| Crystal | Symmetry | System | experiment | Functional | Remark | Result |
|---|---|---|---|---|---|---|
| potassium blue bronze (K3Mo10O30) | - | - | volume = 14.08 Å³/atom (diffraction) | r²SCAN+U | - | average volume per atom 14.2 Å^3/atom |
| CsHgSe3Y | Cmcm, No. 63 | structure relaxed with r2SCAN+rVV10 | band gap = 2.54 eV (orthorhombic, single crystal, (001) face, measured on (001) crystal face) | HSE06 with spin-orbit coupling | - | calculated Eg 2.26 eV |
| kagome Fe3Sn2 | R-3m, No. 166 | - | - | PBE | - | longitudinal sound speed cl 4.71 km s⁻¹; transverse acoustic velocity 2.65 km s⁻¹; Debye temperature 346 K |
| Mo3O8Zn2 | P63mc, No. 186 | - | - | r2SCAN | - | cohesive energy 5.27 eV/atom |
| Ba3GeS5 | Pnma | - | - | revPBE+D3 | - | formation enthalpy -1.73 eV/atom |
| rhombohedral Bi | - | - | longitudinal speed of sound = 2200 m/s, or 2.2 km/s (polycrystal), transverse speed of sound = 1.1 km/s (293 K, isotropic solid), Debye temperature = 118 K (calorimetric, from specific heat at very low temperatures) | BLYP | - | longitudinal sound speed cl 1.66 km s⁻¹; transverse acoustic velocity 0.877 km s⁻¹; Debye temperature 67.8 K |
| B2H4O4 | P21/c, No. 14 | - | B2H4O4 (phase not stated): formation enthalpy = -1410 kJ/mol, or -1.461 eV/atom (single crystal, 298.15 K, solution reaction calorimetry) | vdW-DF-cx | - | formation enthalpy -1.37 eV/atom |
| matlockite-type BaClF | - | - | - | r²SCAN+D3 | - | longitudinal sound speed cl 4.10 km s⁻¹; transverse acoustic velocity 2.17 km s⁻¹; Debye temperature 253 K |
| dolerophanite (Cu2O5S) | - | - | CuS0.5O2.5 (alloy, C2/m): saturation moment per atom = 0.0575 μB (along b, 1.5 K, neutron diffraction) | BLYP | in its own antiferromagnetic order | magnetization M 0.00 μB per atom |
| cubic B6Si | - | - | a = 4.13 Å (diffraction) | revPBE | - | a-axis length 4.152 Å |
| CuAu-I-type MnPt | - | - | volume = 13.79 Å³/atom (diffraction) | vdW-DF2 | - | average volume per atom 16.0 Å^3/atom |
| CrF2 | P21/c | - | - | HSE06 | - | calculated Eg 3.99 eV |
| N6Sr | Fddd, No. 70 | - | static permittivity = 8.3 | BLYP | - | static relative permittivity 7.0 |
| LaFe4Sb12 | Im-3 | - | a = 9.139 Å | MS2 | - | a-axis length 9.100 Å |
| cubic Laves phase Cr2Nb | - | - | a = 6.99 Å | rVV10 | - | a-axis length 6.982 Å |
| BrOTi | Pmmn, No. 59 | - | a = 3.485 Å (short in-plane axis, on the paper's own axes) | BLYP | it relaxed far from the starting structure | a-axis length 3.565 Å; lattice constant b 3.864 Å; lattice constant c 14.853 Å |
| B3Ba5FO9 | Pnma, No. 62 | - | a = 7.608, b = 14.83, c = 10.287 Å (293 K, diffraction, on the paper's own axes) | HSE06+D3 | - | a-axis length 7.531 Å; lattice constant b 14.653 Å; lattice constant c 10.213 Å |
| C15 NbCo2 | Fd-3m | - | - | optB86b-vdW | - | spin moment at the Nb site 0.00 μ_B; spin moment at the Co site 0.00 μ_B |
| B3NO10Pb3 | Pnma, No. 62 | - | a = 10.348, b = 7.891, c = 11.212 Å (293 K, diffraction, on the paper's own axes) | SCAN | - | a-axis length 10.356 Å; lattice constant b 7.988 Å; lattice constant c 11.093 Å |
| O4VY | I41/amd, No. 141 | - | volume = 13.28 Å³/atom (diffraction) | PBE+U | - | average volume per atom 13.6 Å^3/atom |
| CsI3Sn | Pnma, No. 62 | structure relaxed with r2SCAN+rVV10 | - | r²SCANh | it relaxed far from the starting structure | calculated minimum direct energy gap 1.18 eV |
| ClHg | I4/mmm, No. 139 | - | volume = 27.35 Å³/atom (diffraction) | PET-OMat (a learned potential that was trained on PBE), at its own relaxed structure and not DFT's | - | average volume per atom 31.2 Å^3/atom |
| FeLa4S10Sb2 | Pbcm, No. 57 | - | - | r²SCAN+rVV10 | in its own antiferromagnetic order | magnetization M 0.00 μB per atom |
| CRe2 | P63/mmc, No. 194 | - | bulk modulus = 375 GPa (single crystal, single-crystal XRD under compression) | r²SCAN+D4 | - | bulk modulus B 431 GPa |
| CdMoO6Te | P-421m, No. 113 | - | volume = 14.05 Å³/atom (diffraction) | PBE+D3 | D3 may have made this false | average volume per atom 14.2 Å^3/atom |
| thenardite (Na2O4S) | - | - | formation enthalpy = -1384.5 kJ/mol (298 K) | r²SCAN+rVV10 | - | formation enthalpy -2.01 eV/atom |
| Ba3Cs2O14P4 | P212121, No. 19 | at the r²SCAN equilibrium geometry | - | TASK | - | calculated Eg 7.80 eV |
| 1T-CrTe2 | - | - | a = 3.79, c = 6.1 Å (1T, quoted from earlier experiment) | rVV10 | - | a-axis length 3.878 Å; lattice constant c 6.179 Å |
| A15 SnV3 | - | - | formation enthalpy = -66.9 kJ/mol (cubic, 298 K) | HSE06+D3 | - | formation enthalpy -0.42 eV/atom |
| rocksalt CHf | Fm-3m, No. 225 | - | C44 = 180 GPa | revPBE | - | single-crystal elastic constant C33 481 GPa; single-crystal elastic constant C44 170 GPa; single-crystal elastic constant C66 170 GPa |
| orthorhombic LaO3Sc | Pnma, No. 62 | - | band gap = 6.0 eV (onset of optical conductivity) | HSE06 | - | calculated Eg 5.87 eV |
| gamma-CuI | F-43m, No. 216 | - | highest zone-centre phonon = 133 cm⁻¹ (single crystal, 80 K, Raman) | PET-OMAD, harmonic, on a structure that the potential relaxed and DFT didn't | without LO-TO splitting | highest phonon wavenumber at q = 0 (without LO–TO splitting) 144 cm⁻¹ |